Simulation summary

a hydrogen-like model (on r2SCAN's band mass) gives arsenic substituting for titanium (As$_\text{Ti}$) in In$_2$TiO$_5$ (indium titanate) (Pnma, No. 62) (remark: a hydrogen-like estimate) a HSE06 depth of the defect's deepest level from the nearer band edge of 0.01 eV and an arsenic donor binding energy below the conduction band edge with the HSE06 hybrid functional of 0.01 eV. DFT-r2SCAN predicts that SrSn$_2$As$_2$ (R-3m, No. 166) has a volume per atom of 28 A^3/atom. In the lab, it shows a volume of 27.27 Å³/atom (diffraction). DFT-r2SCAN predicts that the (10-10) face of PbMgAl$_2$Mo$_3$O$_{11}$ (P6$_3$mc, No. 186) (remark: may be polar) has a γ$_{surf}$ of 1.7 J/m². DFT-HSE06 predicts that Mn$_4$FeCr$_7$N$_{12}$ (P4mm, No. 99) has a calculated bandgap energy of 0.0 eV.